| crystal | space group | case | experiment | method | theoretical smallest direct gap [eV] |
|---|---|---|---|---|---|
| WSTe | Cm | -2.4% uniaxial strain along [100], other dimensions held | - | r2SCAN+D3(BJ) | 1.456 |
| tetragonal tungstic oxide | No. 129 | - | WO3 (P21/c): smallest direct gap = 3.5 eV (direct optical gap, photoelectrochemical) | HSE06@PBE | 2.197 |
| Na2WO4 | Fd-3m | at 20 GPa | - | HSE06@PBE | 7.077 |
| Y$_{2}$TaNbO$_{8}$ | No. 5 | +2.4% uniaxial strain along [100] | - | HSE06@PBE | 5.931 |
| aluminum orthoniobate | No. 30 | -2.25% biaxial strain in the (100) plane | - | PBE | 3.288 |
| ordered W$_{0.5}$Mo$_{0.5}$O$_{3}$ | No. 103 | -0.8% biaxial strain in the (001) plane | - | HSE06@PBE | 2.533 |
| Sc$_{2}$SeTe$_{2}$ | - | two-dimensional crystal, +2.4% uniaxial strain in its plane, at right angles to a shortest lattice vector, other dimensions held | - | HSE06 | 1.902 |
| Sr$_{3}$HfTi$_{2}$O$_{9}$ | No. 123 | +1.2% uniaxial strain along [001] | - | r2SCAN+rVV10 | 2.498 |
| ordered CaTe$_{0.5}$Se$_{0.5}$ | No. 123 | - | - | HSE06 | 2.368 |
| ordered Cd$_{0.5}$Zn$_{0.5}$O | No. 160 | +1% biaxial strain in the (11-20) plane | - | r2SCAN+rVV10 | 0.249 |
| Cd$_{2}$ZnSe$_{3}$ | No. 119 | - | Cd2ZnSe3 (alloy, P63mc): band gap = 1.99 eV (295 K, photoluminescence) | PBE | 0.620 |
| HfSi$_{5}$N$_{8}$ | No. 216 | - | - | HSE06 | 4.709 |
| Ge$_{2}$CN$_{4}$ | No. 41 | - | - | PBE0@PBE | 5.700 |
| calcite-type ScBO3 | R-3c | - | - | LDA | 4.037 |
| tetragonal barium titanium oxide | - | - | smallest direct gap = 3.13 eV (tetragonal, single crystal, 298 K, from k^2 extrapolation, optical absorption edge) | HSE06 | 3.664 |
| niobium(III) nitride | No. 109 | - | - | PBE0@PBE | 1.782 |
| ordered MgI$_{0.25}$Br$_{1.75}$ | No. 8 | - | - | PBE0 | 4.729 |
| MgCdGe2O4 | Pm | - | - | HSE06@PBE | 2.512 |
| SnSeS | No. 1 | +0.5% biaxial strain in the (001) plane | - | PBE+D3(BJ) | 0.961 |
| Sr$_{2}$ScTaO$_{6}$ | No. 25 | - | - | HSEsol | 2.974 |
| GaAlSeS | No. 156 | +1.2% biaxial strain in the (0001) plane | - | HSE06@PBE | 2.215 |
| KNaSbNbO$_{6}$ | No. 216 | -1.5% biaxial strain in the (110) plane | - | mBJ | 3.330 |
| ScInS$_{3}$ | - | two-dimensional crystal, on the lattice of ScInSe3 | - | RPBE | 0.962 |
| ordered W$_{0.75}$Mo$_{0.25}$O$_{3}$ | No. 25 | +0.75% biaxial strain in the (100) plane | - | HSE06@PBE | 2.000 |